First-principles data

With DFT (r2SCAN), we obtain for cubic rubidium magnesium bromide (Rb$_6$MgBr$_8$) (Fm$\bar{3}$m, #225) a volume per atom of 41.9 Å³ per atom.

Calculations on orthorhombic CaHfO3 (Pnma) with hybrid DFT (HSE06) yield a volume per atom of 12.7 Å³ per atom.

With DFT (r2SCAN), we obtain for monoclinic scandium selenide (Sc$_5$Se$_2$) (C2/c, #15) a volume per atom of 22.0 Å³ per atom.

Calculations on rhombohedral thallium aluminum fluoride (Tl$_3$AlF$_6$) (R$\bar{3}$, #148) with DFT (r2SCAN) yield a volume per atom of 17.2 Å³ per atom.

With DFT (r2SCAN), we obtain for orthorhombic Hf-Pd-Ga compound HfPdGa$_2$ (Cmcm, #63) a volume per atom of 16.4 Å³ per atom.

With DFT (r2SCAN), we obtain for orthorhombic molybdenum cobalt boride (Mo$_2$CoB$_2$) (Immm, #71) a volume per atom of 10.1 Å³ per atom.

With r2SCAN+rVV10, we obtain for orthorhombic Ta$_3$SiTe$_6$ (Pnma, #62) a volume per atom of 26.0 Å³ per atom.

With r2SCAN+U+rVV10, we obtain for orthorhombic yttrium vanadium oxide (YVO$_3$) (Pnma, #62) a volume per atom of 11.2 Å³ per atom. Experimentally, YVO3 (Pnma) has a volume of 11.14 Å³/atom (diffraction).